Simulation summary

Crystal; Symmetry; System; measured; Method; Remark; Result
La2O3; P-3m1; on the lattice of Y2O3; -; DFT (PBEsol); -; "modulus of rigidity (Hill average) 65.31 GPa; Hill Young's modulus E_H 180.5 GPa; C11 393.2 GPa; C12 299.0 GPa; C13 213.0 GPa"
SnSi3C2Ge2; P3m1, no. 156; -; -; MACE-MPA-0 (machine-learned potential); -; "modulus of rigidity (Hill average) 18.83 GPa; Hill Young's modulus E_H 52.54 GPa; C11 165.6 GPa; C12 60.77 GPa; C13 47.68 GPa; C33 121.0 GPa"
PdCu3As2; P-4m2, no. 115; -; -; MACE-MPA-0 (machine-learned potential); -; "modulus of rigidity (Hill average) 15.07 GPa; Hill Young's modulus E_H 43.21 GPa; C11 133.9 GPa; C12 90.50 GPa; C13 92.93 GPa; C33 164.6 GPa"
In2PAs; P3m1, no. 156; -; -; DFT (PBEsol); -; "modulus of rigidity (Hill average) 28.22 GPa; Hill Young's modulus E_H 73.08 GPa; C11 101.5 GPa; C12 44.67 GPa; C13 31.82 GPa; C33 115.4 GPa"
Cr3Mn3Pt2; P-6m2; -; -; MACE-MPA-0 (machine-learned potential); -; "modulus of rigidity (Hill average) 70.97 GPa; Hill Young's modulus E_H 171.2 GPa; C11 189.4 GPa; C12 54.21 GPa; C13 31.66 GPa; C33 265.2 GPa"
cubic GeS; Fm-3m, no. 225; -; -; SevenNet-0 (machine-learned potential); -; "modulus of rigidity (Hill average) 26.77 GPa; Hill Young's modulus E_H 69.11 GPa; C11 167.6 GPa; C12 -1.14 GPa; C44 9.19 GPa"
Rb2PbCl6; Fm-3m, no. 225; -; -; DFT (PBEsol); -; "modulus of rigidity (Hill average) 6.50 GPa; Hill Young's modulus E_H 16.71 GPa; C11 19.11 GPa; C12 9.97 GPa; C44 8.23 GPa"
Co4InZn; P-6m2, no. 187; -; -; PET-OMat-S (machine-learned potential); -; "modulus of rigidity (Hill average) 29.18 GPa; Hill Young's modulus E_H 81.93 GPa; C11 214.1 GPa; C12 155.7 GPa; C13 59.62 GPa; C33 298.3 GPa"
CaSn2Pb; P4/mmm, no. 123; -; -; PET-OMat-S (machine-learned potential); -; "modulus of rigidity (Hill average) 19.02 GPa; Hill Young's modulus E_H 49.59 GPa; C11 62.20 GPa; C12 29.23 GPa; C13 32.76 GPa; C33 64.68 GPa"
CdMg4SSe4; Imm2; -; -; PET-MAD-S 1.6 (machine-learned potential); -; "modulus of rigidity (Hill average) 17.69 GPa; Hill Young's modulus E_H 47.43 GPa; Poisson's ratio (Hill) 0.341; aggregate compressional wave velocity V_P 4.538 km/s; shear sound speed (polycrystalline) 2.232 km/s; θ_D from the mean sound velocity 251.7 K"
KCrSSe; R3m, no. 160; -; -; PET-OMat-S (machine-learned potential); -; "modulus of rigidity (Hill average) 30.45 GPa; Hill Young's modulus E_H 75.56 GPa; C11 99.36 GPa; C12 25.33 GPa; C13 26.33 GPa; C33 83.75 GPa"
face-centered cubic Pd; -; -; shear modulus 43 GPa (polycrystal, 298 K, coarse-grained, ultrasonic), Young's modulus 123 GPa (polycrystal, 293 K), C11 226.2 GPa (280 K), C12 176 GPa (cubic, single crystal, 298 K, adiabatic), C44 71.2 GPa (0 K, low-temperature limit), Poisson's ratio 0.393 (polycrystal, 291 K, pure, cast); GFN1-xTB (tight binding); -; "modulus of rigidity (Hill average) 12.70 GPa; Hill Young's modulus E_H 37.04 GPa; C11 155.0 GPa; C12 147.3 GPa; C44 26.54 GPa; Poisson's ratio (Hill) 0.459"
HfSSe; P-3m1, no. 164; -; -; PBE+D3(BJ); doubtful: differences from other cells or methods may come from unequal k-meshes, smearings or other settings; "modulus of rigidity (Hill average) 26.81 GPa; Hill Young's modulus E_H 64.87 GPa; C11 126.5 GPa; C12 22.36 GPa; C13 9.32 GPa; C33 44.93 GPa"
PtIr3Ge2Si2; Amm2, no. 38; -; -; MACE-MPA-0 (machine-learned potential); -; "modulus of rigidity (Hill average) 62.64 GPa; Hill Young's modulus E_H 168.9 GPa; Poisson's ratio (Hill) 0.348; aggregate compressional wave velocity V_P 4.395 km/s; shear sound speed (polycrystalline) 2.123 km/s; θ_D from the mean sound velocity 291.1 K"
ZnHgS2; P3m1, no. 156; -; -; Stillinger-Weber (force field); -; "modulus of rigidity (Hill average) 28.10 GPa; Hill Young's modulus E_H 76.10 GPa; C11 130.3 GPa; C12 67.38 GPa; C13 63.95 GPa; C33 130.1 GPa"
Ag2ScAlO4; P-6m2; -; -; MACE-MPA-0+D3(BJ) (machine-learned potential); -; "modulus of rigidity (Hill average) 55.55 GPa; Hill Young's modulus E_H 147.8 GPa; C11 231.8 GPa; C12 84.37 GPa; C13 78.39 GPa; C33 394.3 GPa"
Mg2STe; P3m1, no. 156; -; -; DFT (PBEsol); -; "modulus of rigidity (Hill average) 13.76 GPa; Hill Young's modulus E_H 37.36 GPa; C11 64.95 GPa; C12 36.16 GPa; C13 31.77 GPa"
MoRu2Al; Fm-3m, no. 225; on the lattice of NbRu2Al; -; PET-MAD-S 1.6 (machine-learned potential); -; "modulus of rigidity (Hill average) 78.69 GPa; Hill Young's modulus E_H 208.9 GPa; C11 297.9 GPa; C12 153.8 GPa; C44 83.44 GPa; Poisson's ratio (Hill) 0.328"
TaAs; P-62m, no. 189; -; -; PET-MAD-S 1.6 (machine-learned potential); -; "modulus of rigidity (Hill average) 31.85 GPa; Hill Young's modulus E_H 88.05 GPa; C11 142.2 GPa; C12 121.2 GPa; C13 101.0 GPa; C33 196.0 GPa"
MgZnSc4O8; F-43m, no. 216; -; -; rigid-ion Morse (force field); -; "modulus of rigidity (Hill average) 72.79 GPa; Hill Young's modulus E_H 190.1 GPa; C11 241.7 GPa; C12 123.4 GPa; C44 83.63 GPa; Poisson's ratio (Hill) 0.305"
zinc-blende GaSb; F-43m; -; shear modulus 35.4 GPa (zincblende, isotropic polycrystal average), Young's modulus 76 GPa (sphalerite), C11 88.4 GPa (at 298 K, from ultrasonic wave velocities), C12 40.4 GPa (single crystal, 298 K, adiabatic), C44 43.22 GPa (single crystal, 300 K); PBEsol+D3(BJ); -; "modulus of rigidity (Hill average) 32.69 GPa; Hill Young's modulus E_H 82.31 GPa; C11 86.87 GPa; C12 41.84 GPa; C44 41.98 GPa"
BaSrTi2S6; P4/mmm, no. 123; -; -; SevenNet-l3i5 (machine-learned potential); -; "modulus of rigidity (Hill average) 31.79 GPa; Hill Young's modulus E_H 84.41 GPa; C11 136.5 GPa; C12 55.84 GPa; C13 52.39 GPa; C33 139.8 GPa"
Li2AuAl3O6; C2/m; -; -; SevenNet-l3i5 (machine-learned potential); -; "modulus of rigidity (Hill average) 47.83 GPa; Hill Young's modulus E_H 129.0 GPa; Poisson's ratio (Hill) 0.348; aggregate compressional wave velocity V_P 6.355 km/s; shear sound speed (polycrystalline) 3.065 km/s; θ_D from the mean sound velocity 467.8 K"
HfZr; R-3m, no. 166; -; -; PET-OMat-S (machine-learned potential); -; "modulus of rigidity (Hill average) 33.86 GPa; Hill Young's modulus E_H 89.96 GPa; E − E(P-6m2) 57.27 meV/atom; Poisson's ratio (Hill) 0.328; aggregate compressional wave velocity V_P 3.673 km/s; shear sound speed (polycrystalline) 1.857 km/s"